Calculated properties

NiAs-type platinum monobismuthide [P6_3/mmc] by PET-OMAD-S (machine-learned potential) (remark: without LO-TO splitting) → highest Γ-point phonon frequency 167 cm-1
GeSiO4 [Cmmm], -1% biaxial strain in the (100) plane by DFT (PBE) (remark: without LO-TO splitting) → highest Γ-point phonon frequency 868 cm-1
GeSi4 [R3m] by GFN1-xTB (tight binding) (remark: without LO-TO splitting) → highest Γ-point phonon frequency 444 cm-1
tetragonal iron monosulfide [P4/nmm], +1.6% biaxial strain in the (001) plane by DFT-LDA (remark: doubtful: differences from other cells or methods may come from unequal k-meshes, smearings or other settings; without LO-TO splitting) → highest Γ-point phonon frequency 424 cm-1
monoclinic HfNbSiGeO8 [Cm] by MACE-MPA-0 (machine-learned potential) (remark: without LO-TO splitting) → highest Γ-point phonon frequency 721 cm-1
orthorhombic ordered Ge0.125Si0.875 [Pmm2] by DFT-LDA (remark: without LO-TO splitting) → highest Γ-point phonon frequency 512 cm-1
orthorhombic ordered W0.75Mo0.25O3 [Pmm2], -0.8% biaxial strain in the (001) plane by PET-MAD-S 1.6 (machine-learned potential) (remark: without LO-TO splitting) → highest Γ-point phonon frequency 1044 cm-1
monoclinic GeSi11 [C2] by DFT-LDA (remark: without LO-TO splitting) → highest Γ-point phonon frequency 507 cm-1
tetragonal TiNiSi2 [P4/mmm] by PET-OMat-S (machine-learned potential) (remark: without LO-TO splitting) → highest Γ-point phonon frequency 392 cm-1
trigonal InGaAlSb3 [P3m1] by DFT (PBE) (remark: without LO-TO splitting) → highest Γ-point phonon frequency 304 cm-1
YIn2GaO6 [P-6m2] by DFT (PBE) (remark: without LO-TO splitting) → highest Γ-point phonon frequency 651 cm-1
tetragonal WAl3 [I4/mmm] by DFT (PBE) (remark: without LO-TO splitting) → highest Γ-point phonon frequency 365 cm-1
trigonal CoFeNi [P3m1] by EAM (force field) (remark: without LO-TO splitting) → highest Γ-point phonon frequency 266 cm-1
tetragonal tungstia [P4/ncc], at 4 GPa by PET-OMat-S (machine-learned potential) (remark: without LO-TO splitting) → highest Γ-point phonon frequency 1032 cm-1
zinc-blende InSb [F-43m], +1% biaxial strain in the (001) plane by DFT (PBE) (remark: without LO-TO splitting) → highest Γ-point phonon frequency 164 cm-1 [expt.: unstrained InSb (zinc blende, F-43m): highest zone-centre phonon = 180 cm⁻¹ (Raman spectroscopy)]
hexagonal ordered Si0.5Ge0.5 [P6_3/mmc], -2.4% uniaxial strain along [11-20] by PET-OMat-S (machine-learned potential) (remark: without LO-TO splitting) → highest Γ-point phonon frequency 461 cm-1 [expt.: Si0.5Ge0.5 (diamond-type random alloy, Fd-3m): highest zone-centre phonon = 490 cm⁻¹ (film, 300 K, Raman scattering)]